Simulation summary

CsCl-type TlBr [Pm3̄m] was studied in r²SCAN, where its directionally averaged hole effective mass (harmonic mean) equals 0.406 mₑ. Experiment gives it a hole mass of 0.7 m_e (cubic, polaron).
MgHg₂N₂ [I4/mcm] was studied in LDA, where its theoretical energy gap equals 0.00 eV.
Within HSE06, In₃Al₂P₃As₂ [Imm2] (using the Ga₃Al₂P₃As₂ cell parameters) is found to have a theoretical energy gap of 1.88 eV.
Within PBE+D3(BJ), W₃ReSe₆Te₂ [Pmm2] is found to have a near-Fermi-level density of states (DOS, window half-width ≈ 0.4 eV) of 0.230 states/eV per atom.
Within PBEsol, ScZnAlO₄ [R3m] (ε_biax = -1% in the (0001) plane) is found to have a strain energy of 2.146 meV atom⁻¹ and an average of the two in-plane principal stresses (tension taken as positive) of -3.257 GPa.
BaGe [Cmcm] was studied in PBE, where its V/N equals 33.9 Å³ per atom. Experimentally, BaGe (Cmcm) has a volume of 32.45 Å³/atom (diffraction).
MgGa₂Sb₂ [R3̄m] was studied in WC, where its near-Fermi-level density of states (DOS, window half-width ≈ 0.2 eV) equals 0.144 states/eV per atom.
Within PBEsol, Ti₈Si₅Ge₃ [Pm] (ε_[010] = +2%, uniaxial) is found to have a V/N of 15.3 Å³ per atom.
Within PBE, a sheet of HfSn3S7Se (on the lattice of TiSn3S7Se) is found to have an electron affinity χ of 5.78 eV.
A sheet of HfSeO (+2% biaxial strain in its plane) was studied in PBEsol, where its mean nearest-neighbour (NN) spacing equals 2.314 angstrom, its thickness t measured between outermost atomic centres equals 2.477 angstrom, its shortest Hf–X distance (X in the first shell) equals 2.151 angstrom and its maximum first-shell bond length around hafnium equals 2.151 angstrom.
InAlNAs [R3m] was studied in PET-MAD-S 1.6 (machine-learned potential), where its V/N equals 17.5 Å³ per atom.
Within PBE, V4S7Se [R3m] (on the lattice of Hf4S7Se) is found to have a mean nearest-neighbour (NN) spacing of 2.334 angstrom and an average of the 6 shortest interatomic distances from the V site of 2.493 angstrom.
Within PBE, Rb2Cd2Cl3I3 [P-4m2] is found to have a theoretical energy gap of 0.35 eV.
Mo₂CuNiAl₈ [P4/mmm] (ε_biax = -1.2% in the (100) plane) was studied in PET-MAD-S 1.6 (machine-learned potential), where its strain energy equals 2.665 meV atom⁻¹ and its average of the two in-plane principal stresses (tension taken as positive) equals -2.100 GPa.
SnHfO4 [P-421m] (+3% uniaxial strain along [110], other dimensions held) was studied in r²SCAN, where its m_e* equals 0.41 mₑ.
Cu₆TaNbTe₈ [P4̄2m] was studied in PET-MAD-S 1.6 (machine-learned potential), where its ΔH_f equals -0.35 eV atom⁻¹.
Within HSE06@PBE, defect chalcopyrite ZnIn₂Se₄ (biaxially strained by +2% in the (001) plane, cell otherwise fixed) is found to have a theoretical energy gap of 1.68 eV. Experiment gives unstrained ZnIn2Se4 (I-4) a band gap of 1.82 eV.
CuMnSb [I4̄m2] (ε_[001] = -2%, uniaxial) was studied in PBE, where its near-Fermi-level density of states (DOS, window half-width ≈ 0.4 eV) equals 0.392 states/eV per atom and its maximum site-projected spin moment equals 3.721 μ_B. Experiment gives unstrained CuMnSb (F-43m) an ordered moment of 3.4 μB (for Mn, 10 K, time-of-flight neutron powder diffraction refinement).
Within PBE, FeCo₂Te₄ [C2/m] (10 GPa) is found to have a near-Fermi-level density of states (DOS, window half-width ≈ 0.2 eV) of 0.646 states/eV per atom, a spin polarization near the Fermi level of -0.37 % and a maximum site-projected spin moment of 0.498 μ_B.
Within PET-OMAD-S (machine-learned potential), CuScTe₂ [R3̄m] is found to have a ΔH_f of -0.63 eV atom⁻¹.
B20 CoSi [P213] was studied in PBEsol, where its lattice constant a equals 4.387 angstrom, its density ρ equals 6.847 g cm⁻³ and its mean nearest-neighbour (NN) spacing equals 2.298 angstrom. Experiment gives it a = 4.447 Å (FeSi type (B20), X-ray diffraction) and a density of 6.5 g/cm³ (B20).
MnFeTe₂ [P3̄m1] (+1% strain along [0001], no Poisson relaxation) was studied in LDA, where its magnetization M equals 1.27 Bohr magnetons per atom.
Within BLYP, ZrNb₂N₃ [Immm] (ε_biax = +2.4% in the (100) plane) is found to have a near-Fermi-level density of states (DOS, window half-width ≈ 0.2 eV) of 0.408 states/eV per atom, a strain energy of 20.31 meV atom⁻¹ and an average of the two in-plane principal stresses (tension taken as positive) of 11.04 GPa.
Cd₈Se₂Te₃S₃ [Pm] was studied in PBE, where its density ρ equals 5.208 g cm⁻³, its mean nearest-neighbour (NN) spacing equals 2.659 angstrom, its lattice constant a equals 7.653 angstrom, its lattice parameter b equals 4.433 angstrom, its lattice constant c equals 14.67 angstrom and its β (conventional cell) equals 100.2 °.
Within PET-OMat-S+D3(BJ) (machine-learned potential), YGaSc₂Al₂N₆ [C2] is found to have a V/N of 10.6 Å³ per atom.
Within WC, Si-III is found to have a V/N of 18.0 Å³ per atom. When it is measured, the volume is 18.26 Å³/atom (diffraction).
Within r2SCAN+D3(BJ), H2TeO4 [P212121] (remark: doubtful) is found to have a directionally averaged hole effective mass (harmonic mean) of 5.386 mₑ.
MgSn₂O₅ [Cmcm] (5 GPa) was studied in BLYP (remark: doubtful), where its directionally averaged hole effective mass (harmonic mean) equals 1.450 mₑ.
Within revPBE, Li₃LaBi₂ [P3̄m1] (ε_biax = +2% in the (0001) plane) is found to have a theoretical minimum direct band gap of 0.676 eV.
CdZnTe₂ [P4̄m2] (ε_biax = +2.4% in the (110) plane) was studied in PBEsol, where its directionally averaged hole effective mass (harmonic mean) equals 0.139 mₑ, its strain energy equals 5.466 meV atom⁻¹ and its average of the two in-plane principal stresses (tension taken as positive) equals 1.154 GPa.
Within PET-OMat-S+D3(BJ) (machine-learned potential), YF₃ [P3̄m1] (12 GPa) (remark: without LO-TO splitting) is found to have a top zone-centre optical mode of 517 cm^-1. In the lab, YF3 (Pnma) at ambient pressure shows a highest zone-centre phonon of 514 cm⁻¹ (295 K, polarized Raman).
Sc4AlGaN6 [C2] (on the lattice of Sc4AlInN6) was studied in LDA, where its theoretical minimum direct band gap equals 1.456 eV.